Compound  Space group  Case  lab value  Method  Remark  Result
MgIr2C6  Cmmm  -  -  DFT (LDA)  doubtful: it includes the strain energy of another functional's geometry  formation enthalpy 2.1 eV/atom
C8H6N2S6  P21/c  under an applied pressure of 0.5 GPa  C8H6N2S6 (P21/c) at ambient pressure: volume = 13.60 Å³/atom (150 K, diffraction)  HSE06+D3(BJ)  -  average volume per atom 13 Å3/atom
Mo4NiGaS8  F-43m  -  -  DFT-r2SCAN  -  formation enthalpy -0.9 eV/atom
Bi2Sb4SeTe8  P3m1  [1-100], [11-20] shear strain component = +2.25%  -  rev-vdW-DF2  -  energy relative to the unstrained structure 1.394 meV atom⁻¹; τ 0.604 GPa